Simulation summary

Task: estimate the rSCAN result for luzonite-type Ga3InN4.
Answer: calculated band gap 1.36 eV
In the lab, Ga3InN4 (alloy, P63mc) shows a band gap of 2.55 eV (film, 105 nm, 295 K, optical transmission).

Q: What does DD-r2SCANH give for MgSiO3 post-perovskite in Cmcm (+1% uniaxial strain along [010])?
A: The calculated band gap is 8.89 eV.
Experiment gives unstrained MgSiO3 (enstatite, Pbca) a band gap of 8.8 eV (300 K, normal-incidence specular reflectance).

Task: estimate the r²SCAN result for AgAuPtY in I-4m2.
Answer: calculated band gap 0.00 eV

Q: What does RS-DDH give for double antiperovskite I2Li6OS?
A: The calculated band gap is 5.10 eV.

Task: estimate the r2SCAN+D3(BJ) result for P2SSe2 in R-3m (on the lattice of As2SSe2).
Answer: calculated band gap 0.15 eV

Q: What does WC give for Ti3NbCu2 in P4/mmm?
A: The calculated band gap is 0.00 eV.

Q: What does LDA give for HPbSeCl in C2/m (+1.5% biaxial strain in the (001) plane)?
A: The calculated band gap is 1.58 eV.

Task: estimate the r2SCAN+rVV10 result for Mg2Cd3S5 in R-3m.
Answer: calculated band gap 1.54 eV

Task: estimate the HSE06 result for MgRuY2 in P4/mmm.
Answer: calculated band gap 0.00 eV

Q: What does r2SCAN+SOC give for Mg2Pt3Ta in P4/mmm?
A: The calculated band gap is 0.00 eV.

Q: What does PBEsol give for AgBaGeZn2 in I4mm (on the lattice of BaMg2AgGe)?
A: The calculated band gap is 0.00 eV.

Q: What does GFN1-xTB (tight binding) give for CGe in P4_2/mnm?
A: The calculated band gap is 2.84 eV.

Task: estimate the HSE06@PBE result for wulfenite (MoO4Pb).
Answer: calculated band gap 3.81 eV

Task: estimate the HSE06 result for In3Al2P3As2 in R3m (at 1.5 GPa).
Answer: calculated band gap 1.56 eV

Task: estimate the LDA result for AlAs6In5 in P-4m2.
Answer: calculated band gap 0.00 eV

Task: estimate the HSE06 result for AuCu4La in F-43m.
Answer: calculated band gap 0.00 eV

Task: estimate the DD-RSH-CAM result for SrGaH5 in P21.
Answer: calculated band gap 4.78 eV

Task: estimate the HSE06+D3(BJ) result for C6H4ClNO2 in P1 (at 4 GPa).
Answer: calculated band gap 3.88 eV

Task: estimate the PBEsol result for BaAg2Ga3 in P6/mmm (on the lattice of BaAg2Sn3).
Answer: calculated band gap 0.00 eV

Task: estimate the MS1 result for inverse perovskite AlNSc3.
Answer: calculated band gap 0.00 eV

Task: estimate the DD-PBE0 result for TaIrGe in F-43m (+1.6% biaxial strain in the (110) plane).
Answer: calculated band gap 1.16 eV
As measured, unstrained TaIrGe (cubic half-Heusler (LiAlSi-type), F-43m) has a band gap of 1.64 eV (ceramic, 300 K, UV-vis diffuse reflectance).

Task: estimate the HSE06 result for AsB2P in I-42d.
Answer: calculated band gap 1.88 eV

Task: estimate the DSH result for BaO3Sn in R-3c (on the lattice of PbSnO3).
Answer: calculated band gap 4.50 eV
In the lab, unstrained BaO3Sn (perovskite, Pm-3m) shows a band gap of 3.1 eV.

Q: What does MS2 give for SnGeSi6 in Pmm2 (at 2 GPa)?
A: The calculated band gap is 0.61 eV.

Q: What does HSE06 give for AlMgYZn in F-43m (at 1.5 GPa)?
A: The calculated band gap is 0.00 eV.

Q: What does vdW-DF-cx give for Co3Fe2Sn in P-3m1?
A: The calculated band gap is 0.00 eV.

Task: estimate the PBEsol+DMFT result for Ni5V in P-62m.
Answer: calculated band gap 0.00 eV

Task: estimate the HSE06 result for AlCaGaSr in F-43m.
Answer: calculated band gap 0.00 eV

Q: What does r2SCAN0+SOC give for Mg2P3SbSn2 in C2?
A: The calculated band gap is 2.37 eV.

Task: estimate the DD-r2SCANH result for Se5Sn3Te in R3 (+1.5% biaxial strain in the (0001) plane).
Answer: calculated band gap 0.86 eV

Q: What does HSE06+D3(BJ) give for As2OSSe in P1 (-1.6% biaxial strain in the (010) plane)?
A: The calculated band gap is 1.25 eV.

Task: estimate the HSEsol result for Ag10PtAu in Fmmm.
Answer: calculated band gap 0.00 eV